Calculations on Cu3Au-type Pt3Sn with r²SCAN+D3(BJ)-ATM+SOC (remark: doubtful: it includes the strain energy of another functional's geometry) yield a formation energy of -0.37 eV/atom. Measurements on it find a formation enthalpy of -200 kJ/mol (give or take 0.022, at 298 K, by direct calorimetry).
With PBEsol, we obtain for As(N) (site 2 of 2) in LiCaGaN2 (P21/c) (sublattice concentration 1/16) a substitution energy of 2.23 eV.